Calculated properties

InRuF6 (R-3m) | HISS (remark: not the ground state) | volume: 17.2 A^3/atom
PbLi2GeS3Se (Cmc2_1), Cm-ordered, unlike-pair fraction 39% | PBEsol | volume: 21.0 A^3/atom
SrAg2AuGa4 (I4/mmm), +2.4% uniaxial strain along [001] | r2SCAN | volume: 20.9 A^3/atom
O1-nickel dioxide (P-3m1), +0.8% strain applied along the [1-100] axis | HSE06+D3 | volume: 10.1 A^3/atom
Ga2Al2NP3 (P3m1) | GFN1-xTB (tight binding) | volume: 19.7 A^3/atom
Sc2SbO2 (I4/mmm) | SevenNet-l3i5 (machine-learned potential) | volume: 17.5 A^3/atom
FeLuGe2 (Cmcm), under biaxial strain of -1.5% in the (001) plane | PBEsol | volume: 16.7 A^3/atom
Pd7Ge4 (Imm2) | MACE-MPA-0 (machine-learned potential) | volume: 15.9 A^3/atom
Cu7Pt2 (P-31m) | PBEsol | volume: 12.4 A^3/atom
GaMn3 (Pmm2), P = 4 GPa | r2SCAN | volume: 14.1 A^3/atom
Ag2BiSbO4 (C2) | MACE-MPA-0+D3(BJ) (machine-learned potential) (remark: doubtful: it relaxed to a cell whose proportions differ from the given one's by over 8%) | volume: 16.2 A^3/atom
YFeB (P4/nmm), at 8 GPa | PET-OMat-S (machine-learned potential) (remark: doubtful: it relaxed to a cell whose proportions differ from the given one's by over 8%) | volume: 14.5 A^3/atom
BaB6 (Pm-3m) | LDA | volume: 10.7 A^3/atom [measured: volume 11.11 Å³/atom (diffraction)]
TiNi (P-3), +1% strain applied along the [0001] axis | MACE-MPA-0 (machine-learned potential) | volume: 13.6 A^3/atom [measured: unstrained TiNi (P-3): volume 13.66 Å³/atom (diffraction)]
Ru6Pd (R-3m) | PBEsol | volume: 13.5 A^3/atom
FeZr3Se6 (R-3) | PET-OMat-S (machine-learned potential) | volume: 22.7 A^3/atom
Sr2In6Cd (P-3m1) | MACE-MPA-0 (machine-learned potential) | volume: 28.8 A^3/atom
hexagonal lithium antimonide, under biaxial strain of +3.6% in the (0001) plane | LDA | volume: 19.6 A^3/atom [measured: unstrained Li3Sb (P63/mmc): volume 19.88 Å³/atom (diffraction)]
RaLi2SiSe4 (I-42m) | sX-LDA | volume: 24.6 A^3/atom
Ga2Al (I4/mmm) | r²SCAN+SOC | volume: 17.0 A^3/atom
AgCNS (C2/c), under biaxial strain of -1% in the (100) plane | r2SCAN | volume: 17.7 A^3/atom [measured: unstrained AgCNS (C2/c): volume 17.71 Å³/atom (diffraction)]
HgTe (mercuric telluride) (P6_3/mmc) | WC | volume: 33.4 A^3/atom [measured: HgTe (F-43m): volume 34.01 Å³/atom (diffraction)]
HgPb4S3Se2 (I4mm) | PBEsol | volume: 25.7 A^3/atom
Fe (iron) (Fm-3m), parallel magnetic moments | r2SCAN (remark: doubtful) | volume: 12.2 A^3/atom [measured: Fe (Im-3m): volume 11.64 Å³/atom (10 K, diffraction)]
CdGePAs (I212121) | PET-OMat-S (machine-learned potential) | volume: 24.7 A^3/atom
VF5 (vanadium pentafluoride) (P4/n) | rev-vdW-DF2 | volume: 13.8 A^3/atom [measured: VF5 (Pnma): volume 14.16 Å³/atom (diffraction)]
Cd3PbSeTe3 (Pmm2), under biaxial strain of +1% in the (001) plane | r2SCAN | volume: 36.6 A^3/atom
TaMnSr2O6 (Fm-3m) | r2SCAN | volume: 12.5 A^3/atom
ordered La2Ni3AuSi0.5Ge3.5 (I-42m), under biaxial strain of +1% in the (001) plane | r²SCAN+rVV10 | volume: 17.8 A^3/atom
ScTi5Fe4Cu2 (I4/mmm) | r2SCAN | volume: 13.6 A^3/atom
GaPd2Ti2Sb (Pmn2_1) | HSE06 | volume: 18.4 A^3/atom
ZrCuLa3S7 (P6_3) | PBEsol | volume: 22.9 A^3/atom